Simulation summary

PBE gives HfSiSn (Fdd2, #43) (1.5 GPa) a calculated band gap of 0.0 eV.
GLLB-SC predicts that Br5CsIPdRb (Imm2, #44) (shear strain of +4.5% between the [010] and [100] directions) has a calculated smallest direct gap of 0.764 eV.
CHGNet 0.3.0 (machine-learned potential) gives W3MoO12 (Pmmm) (-0.5% uniaxial strain along [100]) a volume of 14 Å³ per atom.
PBEsol gives Al6O12Te (R-3, #148) a lowest optical phonon at the zone centre (negative if imaginary) of 228.0 cm⁻¹, a mean electronic relative permittivity of 3.699, a long-wavelength refractive index (mean over directions) of 1.923 and a birefringence (extraordinary less ordinary index) of -0.029.
PBE predicts that TiPdSi2 (P21/m) (+0.8% biaxial strain in the (100) plane) has a volume of 15 Å³ per atom.
r2SCAN gives CaLa2Se4 (I-42d, #122) a mean electron mass of 0.64 electron masses.
PBE gives WVO4 (P2/m) (+1.5% uniaxial strain along [001], other dimensions held) a mean distance to the nearest neighbour of 1.980 Å, a shortest distance from V to its first shell of neighbours of 1.991 Å and a longest distance from V to its first shell of neighbours of 2.022 Å.
r2SCAN predicts that Ag2AuIn (P3m1, #156) has a calculated band gap of 0.0 eV.
vdW-DF-cx predicts that ordered Sn0.5Si0.5C (P-4m2, #115) has an energy of formation of 0.4 eV per atom.
PBEsol predicts that CoCuO4Ti (Imma, #74) (under biaxial strain of -1.5% in the (001) plane, other dimensions fixed) has an energy relative to the unstrained cell of 7.252 meV/atom and a mean in-plane stress, positive in tension of -7.584 GPa.
In the lab, Mg3P2 (Ia-3) shows a band gap of 1.6 eV (approximate value). GW (G0W0@PBE) gives Mg3P2 (Pn-3m) a calculated smallest direct gap of 1.838 eV.
PBEsol predicts that PdSi4Ti2Zr (Pm, #6) (+1.5% strain applied along the [010] axis) has an energy relative to the unstrained cell of 1.556 meV/atom and a uniaxial stress, positive in tension of 2.151 GPa.
PBE predicts that HfVN2 (P-6m2) has a volume of 10 Å³ per atom.
PBEsol gives Al2LaO6Y (I-42m, #121) (-1.6% strain applied along the [100] axis) a volume of 10 Å³ per atom.
Measurements on AgFSSr (P4/nmm) find a = 4.059 Å. r2SCAN gives AgFSSr (P4/nmm, #129) a lattice constant a of 4.070 Å, a lattice constant c of 9.110 Å, a density of 5.425 g/cm³ and a mean distance to the nearest neighbour of 2.585 Å.
MACE-MPA-0 (machine-learned potential) gives Ni3RuSi8 (R-3m, #166) a lowest optical phonon at the zone centre (negative if imaginary) of 59.01 cm⁻¹.